With DFT-PBEsol, we obtain for lutetium nickel borocarbide (I4/mmm) a C33 of 330 GPa, a C44 of 59.0 GPa and a C66 of 155 GPa. Experimentally, it has a C33 of 306.8 GPa (77 K, ultrasonic phase method), a C44 of 59.7 GPa (77 K, ultrasonic phase method) and a C66 of 157.1 GPa (77 K, ultrasonic phase method).

Calculations on TiCl4 (P21/c) with PBE0 yield an E$_{form}$ of -1.75 eV per atom.

With HSEsol, we obtain for kamiokite (Fe$_{2}$Mo$_{3}$O$_{8}$) (remark: in its own antiferromagnetic order) a magnetic moment of 0.00 μ_B/atom.

Calculations on Pb7O4(BO3)Br3 (C2/c) (on the r2SCAN structure) with G₀W₀@HSE06 yield a calculated band-gap energy of 3.59 eV.

Calculations on Rb$_{5}$Li$_{6}$B$_{11}$O$_{22}$ (C2) with HSEsol yield an E$_{form}$ of -2.48 eV per atom.

With optB86b-vdW, we obtain for Lu$_{5}$Si$_{3}$ (P6$_{3}$/mcm) a volume of 22.0 Å^3/atom. Measurements on it find a volume of 22.35 Å³/atom (diffraction).

With revPBE, we obtain for hexagonal zinc sulfide a calculated band-gap energy of 2.09 eV. As measured, it has a band gap of 3.91 eV (2H, 2 K, gap at Gamma).

Calculations on zinc-blende indium antimonide (F$\bar{4}$3m) with r²SCAN0 yield a calculated band-gap energy of 1.20 eV. Experimentally, it has a band gap of 0.17 eV (ZnS type, 298 K).